DD-RSH-CAM predicts that ordered Sc0.5Al0.5N (R3m, rhombohedral) has a calculated minimum vertical band gap of 4.901 eV.

PBEsol gives BaTl2S4 (Cccm, orthorhombic) a bulk modulus K of 32 GPa.

r²SCAN predicts that Ru2CoAl3 (P4/mmm) has an elastic stiffness coefficient c33 of 353.3 GPa, an elastic stiffness coefficient c44 of 135.6 GPa, a ν_VRH of 0.256, a longitudinal wave velocity of the polycrystalline aggregate of 7.076 km/s, a speed of sound (shear waves, polycrystal) of 4.051 km/s and a Θ_D (elastic) of 574.8 K.

HSE06 predicts that CsRb2InBr3Cl (Pm) (+1.6% biaxial strain in the (001) plane) has a calculated minimum vertical band gap of 4.206 eV.

PBEsol predicts that ZrAuAl5 (P4/mmm) has a formation energy per atom of -0.32 eV per atom.

MS1 gives NaBaYWO6 (F-43m, cubic) a formation energy per atom of -2.79 eV per atom.

LDA (VWN) predicts that LaAuInGa2 (Imm2, orthorhombic) has a density of electronic states g(E) within roughly 0.2 eV on either side of the Fermi level of 0.306 states/eV per atom.

rev-vdW-DF2 gives ScBiO3 (C2/m, monoclinic) (remark: doubtful: it includes the strain energy of another functional's geometry) a formation energy per atom of -2.55 eV per atom.

MS-PBEl predicts that Rb2WOCl5 (I4mm, tetragonal) (under uniaxial strain of +0.75% in the [001] direction) has a calculated bandgap of 0.00 eV.

r²SCAN+rVV10 predicts that CaReBr5Cl (P1, triclinic) (remark: not the ground state) has a maximum spin magnetic moment on a single atom of 2.072 Bohr magnetons.

PET-OMAD-S (machine-learned potential) predicts that Cu2HgPbS4 (I-42m, tetragonal) has an elastic stiffness coefficient c44 of 27.33 GPa, a ν_VRH of 0.362, a longitudinal wave velocity of the polycrystalline aggregate of 3.783 km/s, a speed of sound (shear waves, polycrystal) of 1.760 km/s and a Θ_D (elastic) of 211.9 K.

HSE06 predicts that TiSi2-type TiGe2 ((001)-plane biaxial strain: +1%, cell clamped out of plane) (remark: without LO-TO splitting) has a highest-frequency Γ mode without LO–TO splitting of 313 cm⁻¹.

r²SCAN+rVV10 gives Pb2TeSe4S2 (C2, monoclinic) (remark: without LO-TO splitting) a highest-frequency Γ mode without LO–TO splitting of 274 cm⁻¹.

HSE06 predicts that HfOsIrAl (F-43m, cubic) has a calculated minimum vertical band gap of 1.112 eV.

PET-OMat-S (machine-learned potential) predicts that BaPtGa2 (R-3m, rhombohedral) has a cell volume per atom of 24.8 Å³/atom.

HSE06 predicts that YCuIn3 (Fmm2, orthorhombic) has a calculated bandgap of 0.00 eV.

r²SCAN gives La2NiTe (R-3m, rhombohedral) a cell volume per atom of 29.9 Å³/atom.

PBEsol gives AgPd (P4/nmm) (4 + 4 superlattice) a basal-plane resistivity due to electron-phonon scattering at 300 K of 9.505 micro-ohm cm, a phonon-limited electrical resistivity ρ_c at 300 K of 14.92 micro-ohm cm, an electron-phonon coupling parameter of 0.367 and a conduction-electron mean free path at 300 K of 14.77 nm.

HSE06 predicts that InAl4AsSb4 (R3m) has a calculated bandgap of 0.54 eV.

vdW-DF predicts that TaWPt6 (P-6m2) has a formation energy per atom of -0.44 eV per atom.

r²SCAN predicts that BeCuAgSiS4 (I-4) has a cell volume per atom of 17.9 Å³/atom.

PBEsol+DMFT predicts that Al2CoRh3Ni2 (Fmmm, orthorhombic) has a largest persistent d-electron local moment in the paramagnet of 1.032 Bohr magnetons, a largest instantaneous d-electron local moment of 1.634 Bohr magnetons and a ratio of the quasiparticle effective mass to the band mass of 2.175.

LDA gives CaRu2S4O2 (C2, monoclinic) a formation energy per atom of -1.02 eV per atom.

In the lab, CuAlO2 (R-3m) shows a static permittivity of 5.5 (single crystal, along c, polarized infrared reflectance). r²SCAN predicts that CuAlO2 (Pna21) (remark: doubtful) has a static ε_r of 9.5.

PET-MAD-S 1.6 (machine-learned potential) gives Mg2LiCuV2O8 (Amm2, orthorhombic) a G_Hill of 57.70 GPa, a VRH Young's modulus of 147.9 GPa, a maximum zone-centre phonon frequency ω_max of the modelled cell of 871.7 cm⁻¹, a ΔE_mix vs. Cmcm MgCuVO4 and Cmcm MgLiVO4 of -0.443 meV atom⁻¹, a ν_VRH of 0.281 and a longitudinal wave velocity of the polycrystalline aggregate of 7.050 km/s.

HSE06 predicts that AgGaTe2 (R3m, rhombohedral) has a lowest zone-center optical phonon frequency (negative if imaginary) of 31.56 cm⁻¹.

optB86b-vdW gives K4Pb2BiSb3 (Cm, monoclinic) (remark: doubtful: it includes the strain energy of another functional's geometry) a formation energy per atom of -0.22 eV per atom.

PET-OMat-S (machine-learned potential) predicts that Sc4In3N7 (R3m, rhombohedral) has a cell volume per atom of 12.2 Å³/atom.

rVV10 gives InGaSSe2 (R3m, rhombohedral) a bulk modulus K of 36 GPa.

PET-OMat-S+D3(BJ) (machine-learned potential) predicts that CdPbSeTe (P3m1, trigonal) (remark: without LO-TO splitting) has a highest-frequency Γ mode without LO–TO splitting of 166 cm⁻¹.

Experimentally, AgGaS2 (chalcopyrite, I-42d) has a band gap of 2.55 eV. DD-RSH-CAM predicts that AgGaS2 (R3m, rhombohedral) has a calculated minimum vertical band gap of 2.150 eV.

BEEF-vdW gives AgHg2GaTe4 (I-42m, tetragonal) (biaxially strained by -1.2% in the (001) plane) (remark: without LO-TO splitting) a highest-frequency Γ mode without LO–TO splitting of 171 cm⁻¹.